DFT results

| crystal | symmetry | case | functional | remark | result | measured |
|---|---|---|---|---|---|---|
| 2H-tin disulfide | - | (0001) biaxial strain, ε = -2.4% | PBE+D3(BJ) | - | strain perpendicular to the (0001) plane 2.028 % | - |
| thorium diantimonide | P4/nmm | +1.5% equibiaxial strain in (110), other strain components zero | PET-OMat-S (machine-learned potential) | - | lowest q = 0 optical phonon frequency ν$_{opt}$ (minus sign if imaginary) 44.58 cm-1 | - |
| PdPtF$_8$ | C2 | [100] axis strained uniaxially by -1% | GGA-PBE | - | volume 13.6 Å^3/atom | - |
| HfNbTi2O8 | #35 | - | optB88-vdW | doubtful | density of states N(E) averaged over approximately E$_F$ ± 0.4 eV 0.343 states/eV per atom; spin polarization near E$_F$ 40.58 % | - |
| GaInNAs | R3m | - | SCAN | doubtful: it includes the strain energy of another functional's geometry | enthalpy of formation -0.16 eV per atom | - |
| NbW3Si8 | C2/m | - | MACE-MPA-0 (machine-learned potential) | - | enthalpy of formation -0.39 eV per atom | - |
| HfSi$_5$N$_8$ | R$\bar{3}$m | - | HSE06@PBE | - | theoretical minimum direct energy gap 3.265 eV | - |
| wurtzite SiGe | - | - | PW91 | doubtful: it includes the strain energy of another functional's geometry | ΔE relative to P3m1 13.11 meV atom⁻¹ | - |
| β-tantalum | P4$_2$/mnm | [001] axis strained uniaxially by -2% | GGA-PBEsol | - | volume 17.9 Å^3/atom | unstrained Ta (P-421m): volume 18.41 Å³/atom (diffraction) |
| Al$_2$Na$_2$SiAs | P4mm | - | PET-OMat-S (machine-learned potential) | - | enthalpy of formation -0.21 eV per atom | - |
| NiPtCoFe | Pmmm | - | LDA | - | net magnetization 1.33 μ_B/atom | Fe0.25Co0.25Ni0.25Pt0.25 (alloy, Fm-3m): saturation moment per atom 1.456 μB (50 K, isothermal magnetization curve) |
| Ga$_2$InScO$_6$ | Cm | - | GGA-PBEsol | doubtful | m$_h$* (harmonic average over directions) 3.986 m_e | - |
| NaSb | P6$_3$/mmc | initial structure: wurtzite | r2SCAN+rVV10 | doubtful | average electron speed at the Fermi level 3.611 10⁵ m/s | - |
| MnCoAlSi | F-43m | +1.5% uniaxial strain along [111], other dimensions held | r²SCAN | doubtful | density of states N(E) averaged over approximately E$_F$ ± 0.2 eV 0.624 states/eV per atom | - |
| Al$_2$Sc$_3$N$_5$ | R$\bar{3}$m | (0001) biaxial strain, ε = -3% | AM05 | - | strain energy 33.39 meV atom⁻¹; avg. in-plane stress (+ = tension) -18.38 GPa | - |
| La2TaAsO8 | Cm | -1% biaxial strain in the (001) plane | GGA-PBE | - | theoretical bandgap 1.77 eV | - |